First-principles data

r2SCAN+U run on FeNbO4 (Pbcn) (remark: without LO-TO splitting) finished: highest zone-center phonon = 855 cm-1 [experimental value: FeNbO4 (monoclinic, ordered wolframite type, P2/c): highest zone-centre phonon = 818 cm⁻¹ (powder, Raman)]